Crystal, Space group, System, Method, Result, lab value
Al, -, at 10 GPa, DFT (PBEsol), "density of states within about 0.2 eV of the Fermi level 0.361 states/eV per atom; mean Fermi velocity 14.62 10⁵ m/s; Drude plasma energy (mean over directions) 12.34 eV; resistivity times mean free path, ρλ (mean over directions) 5.152 10⁻¹⁶ Ω m²", "Al (Fm-3m) at ambient pressure: plasma energy = 12.5 eV (298 K, intraband Drude strength, optical), product of resistivity and mean free path = 7.6 10⁻¹⁶ Ω m² (single crystal, by Fuchs' model, residual resistivity against thickness)"
C₂NbTa, P-3m1, -, DFT (PBEsol), density of states within about 0.2 eV of the Fermi level 0.445 states/eV per atom; mean Fermi velocity 4.376 10⁵ m/s; shear modulus (Hill average) 171.3 GPa; Young's modulus (Hill average) 432.4 GPa; elastic constant C11 523.9 GPa; elastic constant C12 146.1 GPa, -
α-MoB2, P6/mmm, -, DFT (PBE), density of states within about 0.2 eV of the Fermi level 0.502 states/eV per atom; mean Fermi velocity 6.337 10⁵ m/s, -
IrO2, P42/mnm, -, MS2, density of states within about 0.2 eV of the Fermi level 0.484 states/eV per atom, -
B2 AgCd, -, -1.2% uniaxial strain along [111], MS2, density of states within about 0.2 eV of the Fermi level 0.250 states/eV per atom; mean Fermi velocity 15.36 10⁵ m/s, -
AlB2-type B₂Lu, -, -, PBE+SOC, density of states within about 0.2 eV of the Fermi level 0.296 states/eV per atom; mean Fermi velocity 6.795 10⁵ m/s, -
Al₂NiRu, P4/mmm, -, DFT (PBEsol), density of states within about 0.2 eV of the Fermi level 0.346 states/eV per atom; mean Fermi velocity 5.357 10⁵ m/s; shear modulus (Hill average) 108.7 GPa; Young's modulus (Hill average) 274.1 GPa; elastic constant C11 303.6 GPa; elastic constant C12 139.8 GPa, -
AlNbC2, P-6m2, -, DFT (r2SCAN), density of states within about 0.2 eV of the Fermi level 0.119 states/eV per atom; shear modulus (Hill average) 133.2 GPa; Young's modulus (Hill average) 334.4 GPa; elastic constant C11 479.8 GPa; elastic constant C12 93.60 GPa; elastic constant C13 105.3 GPa, -
CNTaV, P-6m2, -, DFT (PBEsol), "density of states within about 0.2 eV of the Fermi level 0.478 states/eV per atom; mean Fermi velocity 4.726 10⁵ m/s; Drude plasma energy (mean over directions) 5.206 eV; Drude plasma energy (in the basal plane) 3.723 eV; Drude plasma energy (along c) 7.321 eV; resistivity times mean free path, ρλ (mean over directions) 9.196 10⁻¹⁶ Ω m²", -
3R-CaSi₂, -, +1.2% uniaxial strain along [1-100], DFT (PBE), "density of states within about 0.2 eV of the Fermi level 0.234 states/eV per atom; mean Fermi velocity 4.054 10⁵ m/s; Drude plasma energy (mean over directions) 2.464 eV; resistivity times mean free path, ρλ (mean over directions) 39.09 10⁻¹⁶ Ω m²", -
Pd, Fm-3m, -, DFT (PBEsol), density of states within about 0.2 eV of the Fermi level 2.121 states/eV per atom; mean Fermi velocity 2.953 10⁵ m/s; shear modulus (Hill average) 53.06 GPa; Young's modulus (Hill average) 146.4 GPa; elastic constant C11 244.9 GPa; elastic constant C12 182.8 GPa, "shear modulus = 48.1 GPa (293 K), Young's modulus = 112 GPa, C11 = 224 GPa (fcc), C12 = 176.1 GPa (0 K, low-temperature limit)"
KPSn, P6₃/mmc, -, rSCAN, density of states within about 0.2 eV of the Fermi level 0.548 states/eV per atom, -
Ag₂BC₂, I4/mmm, on the lattice of Sc2BC2, DFT (PBEsol), "density of states within about 0.2 eV of the Fermi level 0.612 states/eV per atom; Drude plasma energy (mean over directions) 5.176 eV; Drude plasma energy (in the basal plane) 5.748 eV; Drude plasma energy (along c) 3.779 eV; resistivity times mean free path, ρλ (mean over directions) 8.696 10⁻¹⁶ Ω m²; resistivity times mean free path, ρλ (in the basal plane) 7.644 10⁻¹⁶ Ω m²", -
B2 BePd, Pm-3m, -, DFT (r2SCAN), density of states within about 0.2 eV of the Fermi level 0.402 states/eV per atom, -
CrB-type CaSi, -, -, DFT (PBEsol), density of states within about 0.2 eV of the Fermi level 0.462 states/eV per atom; shear modulus (Hill average) 41.00 GPa; Young's modulus (Hill average) 99.16 GPa; Poisson's ratio (Hill average) 0.209; longitudinal speed of sound in a polycrystal 6.742 km/s; transverse speed of sound in a polycrystal 4.088 km/s, -
rock-salt ZrC, Fm-3m, at 3 GPa, DFT-LDA, density of states within about 0.2 eV of the Fermi level 0.150 states/eV per atom, -